{"compound": "GeSe", "space_group": "P6_3mc", "method": "r2SCAN", "calculated minimum vertical band gap [eV]": 1.489, "measured": "GeSe (orthorhombic layered, Pnma): smallest direct gap = 1.21 eV (300 K, photoreflectance)"}
{"compound": "B1 PbSe", "method": "PBEsol+SOC", "remark": "doubtful: the gap is so narrow that the bands may be crossed or inverted", "calculated minimum vertical band gap [eV]": 0.082, "measured": "smallest direct gap = 0.29 eV (rocksalt, 300 K)"}
{"compound": "ordered MoS0.25Se1.75", "space_group": "Pm", "system": "-1.5% (001) biaxial strain", "method": "GFN1-xTB (tight binding)", "remark": "doubtful: it relaxed to a cell whose proportions differ from the given one's by over 8%", "calculated minimum vertical band gap [eV]": 1.203}
{"compound": "Mo4S4SeTe3", "space_group": "Cm", "system": "+0.8% (100) biaxial strain", "method": "GLLB-SC", "calculated minimum vertical band gap [eV]": 0.493}
{"compound": "NbLiO2", "space_group": "P6_3/mmc", "system": "(11-20) biaxial strain, ε∥ = +1%, ε⊥ = 0", "method": "GW (G0W0@PBE)", "calculated minimum vertical band gap [eV]": 2.352}
{"compound": "Al2YLaO6", "space_group": "R32", "system": "-0.75% (10-10) biaxial strain", "method": "r2SCAN", "remark": "doubtful: the cells may differ in a second way, such as a distortion that only some of them made, so their differences needn't come from the stated change", "calculated minimum vertical band gap [eV]": 4.734}
{"compound": "Ti2O3", "space_group": "R-3m", "system": "pressurized to 1.5 GPa", "method": "PBE", "calculated minimum vertical band gap [eV]": 0.597}
{"compound": "NaMgF3", "space_group": "Pnma", "method": "HSE03", "calculated minimum vertical band gap [eV]": 8.966}
{"compound": "Ti2ZrHfO8", "space_group": "Pmmm", "system": "-2% (001) biaxial strain", "method": "r2SCAN", "calculated minimum vertical band gap [eV]": 2.357}
{"compound": "TlCl", "space_group": "Pm-3m", "method": "HSE06@PBE", "calculated minimum vertical band gap [eV]": 2.576, "measured": "smallest direct gap = 3.41 eV (CsCl structure, 4.2 K, X6+ to X6-)"}
{"compound": "InAlO3", "space_group": "R3c", "method": "LAK", "calculated minimum vertical band gap [eV]": 3.383}
{"compound": "Ga2PAs", "space_group": "P3m1", "system": "+4.5% biaxial strain in the (0001) plane", "method": "GLLB-SC", "calculated minimum vertical band gap [eV]": 0.885, "measured": "GaP0.5As0.5 (alloy, F-43m): smallest direct gap = 2.04 eV (polycrystal, 1e+17 carriers per cm³, 300 K, electroreflectance)"}
{"compound": "Rb3HI2", "space_group": "P4/mmm", "method": "GW (G0W0@PBE)", "calculated minimum vertical band gap [eV]": 5.440}
{"compound": "rhombohedral perovskite CsGeBr3", "system": "shear strain of +2.25% between the [0001] and [11-20] directions", "method": "rev-vdW-DF2", "calculated minimum vertical band gap [eV]": 0.606}
{"compound": "wurtzite ZnO", "space_group": "P63mc", "method": "rev-vdW-DF2", "calculated minimum vertical band gap [eV]": 0.748, "measured": "band gap = 3.3 eV (298 K)"}
{"compound": "B2Nb2SO7", "space_group": "Cm", "system": "-3% biaxial strain in the (010) plane, other dimensions held", "method": "PBE0@PBE", "calculated minimum vertical band gap [eV]": 3.228}
{"compound": "Na3CuO3", "space_group": "P42/mnm", "system": "+1.5% biaxial strain in the (110) plane, other dimensions held", "method": "B3LYP", "calculated minimum vertical band gap [eV]": 3.006}
{"compound": "PbTiO3", "space_group": "Amm2", "method": "HSE06", "calculated minimum vertical band gap [eV]": 3.714}
{"compound": "CsLiSnN2", "space_group": "P-4m2", "system": "+1% biaxial strain in the (001) plane, other dimensions held", "method": "PBE0@PBE", "calculated minimum vertical band gap [eV]": 2.392}
{"compound": "ZnLi2OSe", "space_group": "P4/mmm", "method": "r2SCAN", "calculated minimum vertical band gap [eV]": 0.899}
{"compound": "Al5GaP2Sb4", "space_group": "Cm", "method": "HSE06@PBE", "calculated minimum vertical band gap [eV]": 1.063}
{"compound": "Hf2PbBaO6", "space_group": "P4/mmm", "method": "GW (G0W0@PBE)", "calculated minimum vertical band gap [eV]": 4.297}
{"compound": "Cd4PbSe5", "space_group": "Imm2", "system": "+1.5% (010) biaxial strain", "method": "r2SCAN+D3(BJ)", "calculated minimum vertical band gap [eV]": 1.636}
{"compound": "NaLaHfZrO6", "space_group": "I-4", "method": "HSE06@PBE", "calculated minimum vertical band gap [eV]": 5.883}
{"compound": "SnTi2Pb3O9", "space_group": "Pm", "system": "uniaxially strained by +0.8% along [010]", "method": "PBE", "calculated minimum vertical band gap [eV]": 2.040}
{"compound": "BiRbO2", "space_group": "R-3m", "method": "HSE06", "calculated minimum vertical band gap [eV]": 2.707}
{"compound": "HfSe2", "system": "freestanding sheet", "method": "HSE06", "calculated minimum vertical band gap [eV]": 2.297}
{"compound": "BiSbTe3", "system": "freestanding sheet", "method": "HSE03", "remark": "doubtful", "calculated minimum vertical band gap [eV]": 1.350}
{"compound": "h-BN", "space_group": "P6_3/mmc", "system": "(0001) biaxial strain, ε∥ = -2.25%, ε⊥ = 0", "method": "non-SCC DFTB+LJ (tight binding)", "calculated minimum vertical band gap [eV]": 3.471, "measured": "BN (hexagonal (layered), P63/mmc): smallest direct gap = 6.42 eV (film, 300 K, photocurrent excitation spectroscopy)"}
{"compound": "CdHgZn2S4", "space_group": "P3m1", "system": "+1% biaxial strain in the (0001) plane", "method": "HSE06@PBE", "calculated minimum vertical band gap [eV]": 1.627}
{"compound": "wurtzite ZnS", "method": "PBE", "calculated minimum vertical band gap [eV]": 2.083, "measured": "band gap = 3.91 eV (2H, 2 K, gap at Gamma)"}
{"compound": "Zn4Hg4S5Se3", "space_group": "Cm", "system": "uniaxially strained by +3% along [100]", "method": "WC", "calculated minimum vertical band gap [eV]": 0.551}